Hf₄C₂GeZn (space group P6̄m2); HSE06; volume: 16.2 Å³/atom
Ba₂Ni₂Pd₂Sb₃ (space group I4̄m2); vdW-DF2; volume: 27.7 Å³/atom
FePd8 (space group I4/mmm), spins alternating (001) planes; r2SCAN; volume: 14.7 Å³/atom
Ba₃SrTaNbO₉ (space group P3m1); HSE06; volume: 15.6 Å³/atom
HfZrS₂Se₂ (space group C2/m); BEEF-vdW; volume: 26.1 Å³/atom
hexagonal SrNiO3 (space group P63/mmc); PET-MAD-S 1.6 (machine-learned potential); volume: 11.9 Å³/atom
SiO₂ (space group I4/m); PET-OMAD-S (machine-learned potential); volume: 9.5 Å³/atom; vs measured: SiO2 (P3121): volume 12.56 Å³/atom (diffraction)
CaYB₂S₆ (space group R3̄); PBEsol; volume: 22.2 Å³/atom
CsPH (space group C2/m); PET-MAD-S 1.6 (machine-learned potential); volume: 27.8 Å³/atom
La₃B₂C₂As₂ (space group C2/m); MACE-MPA-0 (machine-learned potential); volume: 20.3 Å³/atom
ZrRuSi (space group P6̄2m); PBEsol; volume: 15.6 Å³/atom; vs measured: volume 15.78 Å³/atom (diffraction)
Ba₂WInO₆ (space group Fm3̄m); optPBE-vdW; volume: 14.6 Å³/atom
Sc₅P₄S (space group I4/mmm); PBEsol; volume: 17.9 Å³/atom
B19 VPt; PET-OMAD-S (machine-learned potential); volume: 13.8 Å³/atom; vs measured: VPt (P4/mmm): volume 14.08 Å³/atom (diffraction)
BeZn₃Se₂Te₂ (space group Pmm2); PET-MAD-S 1.6 (machine-learned potential); volume: 24.1 Å³/atom
Cu₃Se₂ (space group R32), at 12 GPa; HISS; volume: 15.1 Å³/atom; vs measured: Cu3Se2 (P-421m) at ambient pressure: volume 17.56 Å³/atom (diffraction)
XeF₂ (space group I4/mmm); r2SCAN+D4; volume: 21.0 Å³/atom
Ag5In2 (space group Cccm); r2SCAN+rVV10; volume: 18.8 Å³/atom
Si₃Ge₆C (space group R3m), +2% uniaxial strain along [0001]; r2SCAN; volume: 20.1 Å³/atom
Ga2Al2NP3 (space group P3m1); HSE06; volume: 17.7 Å³/atom
Ta2Ru (space group C2/m), +1.2% uniaxial strain along [100]; PET-OMat-S (machine-learned potential); volume: 16.9 Å³/atom
CoAl₂SO₈ (space group Cmmm); SevenNet-l3i5 (machine-learned potential); volume: 8.9 Å³/atom
NaRhF6 (space group R-3); PBEsol (remark: doubtful: the cell may not be fully relaxed); volume: 14.7 Å³/atom
Ga₂TeSe₂ (space group P1); PBEsol; volume: 26.6 Å³/atom; vs measured: Ga2TeSe2 (I41md): volume 28.26 Å³/atom (diffraction)